First-principles data

Sc2InAlO6 (R3) | DFT-r2SCAN (remark: doubtful) | hole mass (harmonic mean over directions): 1.806 m_e
Ag2AlInTe4 (I-4) | PBEsol+D3(BJ) | electron effective mass: 0.06 m_e
HfTi4N5 (I4/m) | DFT-r2SCAN | volume: 10.0 Å³/atom
vacancy-ordered double perovskite Rb2SnBr6 (Fm-3m), +3% biaxial strain in the (110) plane | DFT-PBEsol | calculated smallest direct gap: 1.160 eV
Zr4TaNbMo2N8 (Fmm2), (001) plane strained biaxially by +3% | DFT-PBEsol | volume: 11.3 Å³/atom
ScInN2 (Pm), uniaxial [100] strain of +3% | DFT-PBEsol | energy relative to the unstrained cell: 9.494 meV/atom | uniaxial stress, positive in tension: 8.492 GPa
Zn3SSeTe (P3m1) | Stillinger-Weber (force field) | volume: 23.9 Å³/atom
Co3TeO6 (R-3) | CHGNet 0.3.0 (machine-learned potential) (remark: doubtful: it relaxed to a cell whose proportions differ from the given one's by over 8%) | volume: 11.6 Å³/atom [observed: Co3TeO6 (C2/c): volume 11.28 Å³/atom (292 K, diffraction)]